Calculated properties

| compound | space group | functional | volume [Å³/atom] | experiment |
|---|---|---|---|---|
| MgGd2Ge2 | P4/mbm | MACE-MPA-0 (machine-learned potential) | 23.2 | volume = 22.77 Å³/atom (diffraction) |